Simulation summary

Q: What does SevenNet-l3i5 (machine-learned potential) give for a Fe substitutional on Se (site 1 of 2) in gamma-indium monoselenide (space group No. 160) (1 in 14) (remark: doubtful: it includes the strain energy of another functional's geometry)?
A: The substitutional energy is 3.39 eV.

Q: What does r2SCAN+D3(BJ)-ATM give for tetragonal strontium zinc tungstate(1 0 0) surface (space group No. 87) (5.5 Å film)?
A: The surface energy γ is 1.15 J m⁻².

Task: estimate the SOGGA11 result for orthorhombic NpNaCO5 (space group No. 31).
Answer: computed max. energy gap near E_F 2.186 eV and computed occupied-unoccupied gap 0.379 eV

Q: What does r2SCAN meta-GGA give for tetragonal TaNO(1 0 0) surface (space group No. 109) (7.8 Å film)?
A: The computed E_g is 2.29 eV.
In the lab, bulk TaNO (P21/c) shows a band gap of 2.25 eV (powder, optical).

Task: estimate the r2SCAN meta-GGA result for a Ge substitutional on Al in cubic Al12V (space group No. 204) (1 in 24).
Answer: substitutional energy 0.11 eV

Q: What does DFT (PBEsol) give for orthorhombic cesium tetrabromogallate (space group No. 62)?
A: The formation enthalpy is -1.38 eV/atom.

Task: estimate the revTPSS result for tetragonal Hf2SiGeO8 (space group No. 119).
Answer: mean atomic volume 11.2 Å³/atom

Task: estimate the HISS result for Fe5CoGe6 (space group P2/m).
Answer: near-Fermi-level density of states (DOS, window half-width ≈ 0.4 eV) 0.242 states/eV per atom, spin polarization around the Fermi energy 1.05 % and max. atomic spin moment m_s 2.851 Bohr magnetons